Computed values

crystal	symmetry	method	remark	result	observed
CF-type Al2CaO4	-	DFT (r2SCAN)	-	average volume per atom 9.4 Å3/atom	Al2CaO4 (P21/c): volume 12.73 Å³/atom (diffraction)
Sc2B	P-3m1, No. 164	DFT (r2SCAN)	the magnetic order is undecided	magnetic moment 0.20 Bohr magnetons per atom	-